Simulation summary

triclinic copper indium aluminum telluride (CuInAlTe4) in #2
functional: r²SCAN+rVV10
volume: 30.9 Å³ per atom

Mn2InWO6 in P1
functional: r²SCAN+U
volume: 11.8 Å³ per atom

hexagonal erbium nickel aluminum germanide (Er3NiAl3Ge2) in #189
functional: r2SCAN meta-GGA
volume: 18.6 Å³ per atom
experiment: volume 18.65 Å³/atom (295 K, diffraction)

Mn2SnSiO6 in Cmmm
functional: r²SCAN+U+rVV10
volume: 11.2 Å³ per atom

orthorhombic yttrium zirconium silicide (Y4ZrSi) in #63
functional: r2SCAN meta-GGA
volume: 28.1 Å³ per atom

orthorhombic AuZn2SbO6 in #24
functional: r²SCAN+rVV10
volume: 11.8 Å³ per atom

monoclinic lanthanum magnesium telluride (La2Mg2Te5) in #6
functional: r²SCAN+rVV10
volume: 34.1 Å³ per atom

hexagonal nickel boride (Ni2B) in #180
functional: r2SCAN meta-GGA
volume: 8.5 Å³ per atom
experiment: Ni2B (I4/mcm): volume 8.82 Å³/atom (diffraction)

triclinic titanium vanadium oxide (Ti6VO12) in #1
functional: HSE06 hybrid DFT
volume: 10.1 Å³ per atom

tetragonal strontium lanthanum scandium oxide (Sr2LaScO5) in #123
functional: r2SCAN meta-GGA
volume: 15.7 Å³ per atom

Mn3Co2Ge5 in P212121
functional: r2SCAN meta-GGA
volume: 13.3 Å³ per atom

triclinic AuAgO2H2 in #1
functional: r²SCAN+rVV10
volume: 11.6 Å³ per atom

monoclinic aluminum titanium sulfide (Al2TiS4) in #5
functional: r²SCAN+rVV10
volume: 17.4 Å³ per atom

hexagonal zirconium iron germanide (ZrFe5Ge) in #194
functional: r2SCAN meta-GGA
volume: 13.8 Å³ per atom

CsCl-type RuSi in #221
functional: r2SCAN meta-GGA
volume: 12.4 Å³ per atom

IrO3F in P-1
functional: r²SCAN+rVV10
volume: 12.5 Å³ per atom

trigonal SnGe2Sb in #164
functional: r²SCAN+rVV10
volume: 25.8 Å³ per atom

orthorhombic tungsten iron silicide (WFeSi) in #40
functional: r2SCAN meta-GGA
volume: 12.2 Å³ per atom

monoclinic GeTaO4 in #11
functional: r2SCAN meta-GGA
volume: 12.4 Å³ per atom

ZnAlN in Pm
functional: r2SCAN meta-GGA
volume: 12.1 Å³ per atom

triclinic PtSnO6C in #1
functional: r²SCAN+rVV10
volume: 11.2 Å³ per atom

tetragonal ZnY2GeO6 in #121
functional: r2SCAN meta-GGA
volume: 13.2 Å³ per atom

triclinic zinc indium oxide (Zn2InO4) in #2
functional: r2SCAN meta-GGA
volume: 13.0 Å³ per atom

monoclinic intermetallic TaRu in #10
functional: revTPSS
volume: 15.6 Å³ per atom
experiment: TaRu (P4/mmm): volume 15.37 Å³/atom (diffraction)